DFT results

At the PET-OMat-S (machine-learned potential) level, CuZnS4 (space group P21/c) shows a shear modulus (Hill average) of 24.59 GPa, a Young's modulus (Hill average) of 66.05 GPa, a highest zone-centre vibration of the computed cell of 492.8 cm⁻¹, a Poisson's ratio (Hill average) of 0.343, a longitudinal speed of sound in a polycrystal of 4.985 km/s and a transverse speed of sound in a polycrystal of 2.435 km/s.
According to PBEsol, the neutral magnesium self-interstitial in SrMg2Bi2 (space group P-3m1) (30-atom cell, from the pure elements) (remark: doubtful) has a formation energy of 1.14 eV.
According to optB88-vdW, the (100) surface plane of VIr3 (space group I4/mmm) (5.7 Å film) has a density of states within about 0.2 eV of the Fermi level of 1.341 states/eV per atom.
At the WC level, BaCu2PAs (space group I4mm) shows a density of states within about 0.2 eV of the Fermi level of 0.470 states/eV per atom.
According to r2SCAN, TiNiSi4 (space group P4/mmm) has a lattice constant a of 3.557 Å, a lattice constant c of 6.901 Å, a density of 4.163 g/cm³, a mean distance to the nearest neighbour of 2.386 Å and a shortest distance between two atoms of 2.338 Å.
According to PBE, Cs2Au2I5Cl (space group I4mm) has a theoretical band gap of 0.71 eV.
According to revPBE, germanium (space group P63/mmc) has a density of states within about 0.2 eV of the Fermi level of 0.439 states/eV per atom and a mean Fermi velocity of 12.54 10⁵ m/s.
According to HSE06@PBE, a (110) slab of lead(II) selenide (about 9 Å thick, with Mg for the outermost Pb) has a theoretical smallest direct gap of 2.326 eV.
At the PET-OMAD-S+D3(BJ) (machine-learned potential) level, the (001) surface of WMo2Si6 (space group C222) (6.6 Å film) shows a surface energy of 2.84 J/m².
According to PBEsol, Sb substituting for Sn (site 2 of 2) in AuCuSn8 (space group C222) (12.5% Sb) has a lattice constant a of 6.400 Å, a lattice constant b of 11.73 Å, a lattice constant c of 6.445 Å, a mean distance from the doped site to its 4 nearest neighbours of 2.952 Å and a change in volume per atom of 0.245 %.
At the r2SCAN+rVV10 level, NiAsSe3 (space group C2/m) shows a density of states within about 0.4 eV of the Fermi level of 0.527 states/eV per atom.
According to PBE, a nitrogen atom occupying an oxygen lattice site in cubic cerium(IV) oxide (25% N) has a lattice constant a of 5.496 Å, a mean distance from the doped site to its 4 nearest neighbours of 2.385 Å and a change in volume per atom of 1.799 %.
According to PBEsol, a neutral H interstitial in MgZn3O4 (space group P3m1) (32-atom cell, from the pure elements) has a formation energy of 1.20 eV.
At the r2SCAN level, a phosphorus atom occupying a sulfur lattice site in spinel nickel cobalt sulphide (6.25% P) shows a density of states within about 0.4 eV of the Fermi level of 0.547 states/eV per atom.
Experimentally, Ca (Fm-3m) has a work function of 2.8 eV (average of many determinations). At the PBE level, the (110) surface of fcc Ca (space group Fm-3m) (9.8 Å film) shows a work function of 2.83 eV.
At the r2SCAN level, Tl3AsSeS2 (space group Cm) shows a hole mass (harmonic mean over directions) of 0.684 m_e.
According to PBE, the (11-20) surface of InAlSbBi (space group R3m) (6.9 Å film) has a surface energy of 0.39 J/m².
At the r2SCAN+rVV10 level, the (110) surface of Cr2In (space group I4/mmm) (8.5 Å film) shows a work function of 4.81 eV.
According to LDA, the (110) surface of SnPbS2 (space group P4/mmm) (8.8 Å film) has a surface energy of 0.41 J/m².
Experiment gives bulk Na (bcc, Im-3m) a band gap of 0 eV (a metal, no gap). At the r2SCAN+D3(BJ) level, the (0001) surface of Na (space group P63/mmc) (9.3 Å film) shows a theoretical band gap of 0.00 eV.
According to PBEsol, the (010) surface plane of MgZnO2 (space group Cm) (8.2 Å film) has an ionization energy of 5.72 eV.
According to PBE, a neutral interstitial oxygen atom in NbWTe4 (space group P-6m2) (24-atom cell) has a density of states within about 0.4 eV of the Fermi level of 0.219 states/eV per atom.
According to PBEsol, SrMgO4 (space group P21/c) has a mean electronic relative permittivity of 3.390 and a long-wavelength refractive index (mean over directions) of 1.841.
At the PBEsol level, a phosphorus atom occupying a germanium lattice site (next to 4 Ge) in SiGe (space group R-3m) (1 in 16) shows a substitution energy of 0.34 eV.
According to PBE, an aluminum atom occupying a cadmium lattice site (site 2 of 2) in cadmium(II) telluride (space group C2) (under -1.5% of biaxial strain in the (10-10) plane, 1 in 12) (remark: doubtful) has a lattice constant a of 8.136 Å.
At the Stillinger-Weber (force field) level, the (10-10) surface of wurtzite ZnS (space group P63mc) (6.7 Å film) shows a surface energy of 1.03 J/m².
In experiments on CuCrS2 (R3m), the ordered moment is 2.37 μB (for Cr, by neutron diffraction). According to r2SCAN, copper chromium disulfide (space group R3m) has a largest spin moment on one atom of 2.760 μB.
At the optB88-vdW level, a neutral nitrogen vacancy in HfZrCN (space group R3m) (28-atom cell) shows a density of states within about 0.4 eV of the Fermi level of 0.235 states/eV per atom.
Experimentally, ZnTe (cubic) has an ionisation energy of 5.76 eV (298 K, photoelectric threshold). At the HSE06@PBE level, the (10-10) surface of ZnTe (space group P6422) (6.2 Å film) shows an ionization energy of 5.11 eV.
According to MS2, TaWS4 (space group Cm) (remark: doubtful: it includes the strain energy of another functional's geometry) has a formation energy of -0.95 eV per atom.
At the BLYP level, a hafnium atom occupying a vanadium lattice site in vanadium trifluoride (space group R-3c) (12.5% Hf) (remark: doubtful) shows a density of states within about 0.4 eV of the Fermi level of 0.522 states/eV per atom and a spin polarisation near the Fermi level of 100 %.
At the PBEsol level, a neutral Ti interstitial in Hf3Ti3N4 (space group R32) (40-atom cell) shows a largest shift of a host atom of 1.597 Å.